Compound & Space group & System & Method & Remark & Result & measured \\
\hline
FeCo$_{2}$Pd$_{2}$ & P$\bar{1}$ & - & DFT-PBEsol & - & lattice constant a 2.632 Å; lattice constant b 4.482 Å; lattice constant c 5.759 Å; density 10.33 g/cm³; mean distance to the nearest neighbour 2.485 Å; mean distance from Pd to its 12 nearest neighbours 2.641 Å & - \\
Hg7Se2Te5 & Cm & - & DFT-r2SCAN & - & lattice constant a 7.924 Å; lattice constant b 4.575 Å; lattice constant c 26.22 Å & - \\
zinc aluminum selenide (ZnAl$_{2}$Se$_{4}$) & I$\bar{4}$2m & tin on the aluminum site (SnAl), 1 in 10 & DFT-r2SCAN & - & lattice constant a 5.502 Å; lattice constant c 11.35 Å; mean distance from the doped site to its 4 nearest neighbours 2.714 Å; change in volume per atom 2.385 % & - \\
thortveitite (scandium pyrosilicate) & C2/m & copper on the silicon site (CuSi), 25% Cu & DFT-r2SCAN & - & lattice constant a 6.504 Å; lattice constant b 8.590 Å; lattice constant c 4.772 Å; mean distance from the doped site to its 4 nearest neighbours 1.814 Å; change in volume per atom 2.352 % & - \\
Mg$_{2}$Sc$_{2}$Cu & I4/mmm & - & DFT-r2SCAN & - & lattice constant a 3.278 Å; lattice constant c 19.24 Å; density 3.246 g/cm³; mean distance to the nearest neighbour 2.905 Å; shortest distance between two atoms 2.789 Å & - \\
Ti$_{3}$Fe & C2/m & - & DFT-r2SCAN & - & lattice constant a 5.350 Å; lattice constant b 8.912 Å; lattice constant c 3.015 Å; density 5.577 g/cm³; mean distance to the nearest neighbour 2.522 Å; mean distance from Fe to its 8 nearest neighbours 2.573 Å & - \\
Ti$_{5}$Ni$_{3}$ & P4/mmm & - & DFT-r2SCAN & - & lattice constant a 2.977 Å; lattice constant c 12.86 Å; density 6.055 g/cm³; mean distance to the nearest neighbour 2.597 Å; shortest distance between two atoms 2.546 Å & - \\
KAg$_{2}$FeV$_{2}$O$_{8}$ & P$\bar{3}$ & - & DFT-r2SCAN & not the ground state & lattice constant a 5.464 Å; lattice constant c 7.281 Å & a = 5.49, c = 7.243 Å (293 K, powder X-ray diffraction) \\
Sn$_{2}$Pt$_{2}$S$_{7}$Se & Pm & chlorine on the sulfur site (ClS) (site 7 of 7), 1 in 14 & r2SCAN+D3(BJ) & - & lattice constant a 6.276 Å; lattice constant b 3.625 Å; lattice constant c 11.41 Å; mean distance from the doped site to its 3 nearest neighbours 2.758 Å; change in volume per atom 1.755 % & - \\
HCoOCl & P6$_{3}$mc & iron on the cobalt site (FeCo), 5.56% Fe & DFT-r2SCAN & - & lattice constant a 3.361 Å; lattice constant c 10.27 Å; mean distance from the doped site to its 3 nearest neighbours 2.108 Å; change in volume per atom 0.222 % & - \\
L12 TiRh$_{3}$ & - & yttrium on the titanium site (YTi), 25% Y & DFT-r2SCAN & - & lattice constant a 3.873 Å; mean distance from the doped site to its 12 nearest neighbours 2.820 Å; change in volume per atom 4.149 % & - \\
NaOsOCl4 & C2/m & - & rev-vdW-DF2 & - & lattice constant a 12.09 Å; lattice constant b 3.697 Å; lattice constant c 6.814 Å; density 4.229 g/cm³; mean distance to the nearest neighbour 2.301 Å; β of the conventional cell 106.9 ° & - \\
Ge$_{3}$As$_{2}$P & C2/m & - & r2SCAN+D3(BJ) & - & lattice constant a 15.78 Å; lattice constant b 3.728 Å; lattice constant c 9.504 Å & - \\
Ni$_{6}$Au$_{2}$Cu$_{2}$In$_{5}$ & P3m1 & iron on the nickel site (FeNi) (site 2 of 6), 1 in 18 & DFT-r2SCAN & - & lattice constant a 4.216 Å; lattice constant c 15.74 Å; mean distance from the doped site to its 11 nearest neighbours 2.620 Å; change in volume per atom 0.552 % & - \\
LaYIn6 & P4/mmm & Al substituting for In (next to 8 In, 2 La and 2 Y), 1 in 24 & DFT-r2SCAN & - & lattice constant a 4.683 Å; lattice constant c 9.354 Å; mean distance from the doped site to its 12 nearest neighbours 3.271 Å; change in volume per atom -0.802 % & - \\
CaTa$_{4}$O$_{11}$ & P6$_{3}$22 & - & DFT-HSE06 & - & lattice constant a 6.213 Å; lattice constant c 12.27 Å & a = 6.217, c = 12.271 Å (diffraction) \\
chalcopyrite copper aluminium ditelluride & - & indium on the aluminum site (InAl), 1 in 8 & DFT-r2SCAN & - & lattice constant a 6.069 Å; lattice constant c 12.05 Å; mean distance from the doped site to its 4 nearest neighbours 2.793 Å; change in volume per atom 1.304 % & - \\
lanthanum orthoniobate (LaNbO$_{4}$) & Cmc2$_{1}$ & - & DFT-HSE06 & - & lattice constant a 3.925 Å; lattice constant b 14.68 Å; lattice constant c 5.669 Å; density 6.013 g/cm³; mean distance to the nearest neighbour 2.008 Å; shortest distance between two atoms 1.862 Å & LaNbO4 (monoclinic, C2/c): density = 5.906 g/cm³ (powder, X-ray density, XRD unit cell) \\
δ′-niobium(III) nitride & P6$_{3}$/mmc & hafnium on the niobium site (HfNb), 1 in 18 & DFT-r2SCAN & - & lattice constant a 2.979 Å; lattice constant c 5.570 Å; mean distance from the doped site to its 6 nearest neighbours 2.236 Å; change in volume per atom 0.449 % & - \\
RuAgO$_{4}$ & C2/c & - & DFT-r2SCAN & - & lattice constant a 7.248 Å; lattice constant b 11.74 Å; lattice constant c 5.125 Å & - \\
Ag$_{9}$Ge$_{2}$O$_{8}$I & C2/m & - & DFT-r2SCAN & - & lattice constant a 17.90 Å; lattice constant b 6.753 Å; lattice constant c 5.702 Å & - \\
gallium(III) antimonide (GaSb) & - & (100)-oriented film, about 14 Å thick & DFT-PBEsol & - & lattice constant a 3.063 Å; lattice constant b 5.452 Å; mean distance to the nearest neighbour 2.795 Å; height between the outermost atoms 11.22 Å & - \\
Fe$_{5}$Ga$_{3}$ & Cmmm & cobalt on the iron site (CoFe) (site 3 of 3), 1 in 20 & DFT-PBEsol & - & lattice constant a 6.641 Å; lattice constant b 7.541 Å; lattice constant c 3.759 Å; mean distance from the doped site to its 12 nearest neighbours 2.556 Å; change in volume per atom -0.645 % & - \\
Sc3MgO & Pm-3m & - & DFT-r2SCAN & - & lattice constant a 4.479 Å; density 3.237 g/cm³; mean distance to the nearest neighbour 2.425 Å; mean distance from Mg to its 12 nearest neighbours 3.167 Å & - \\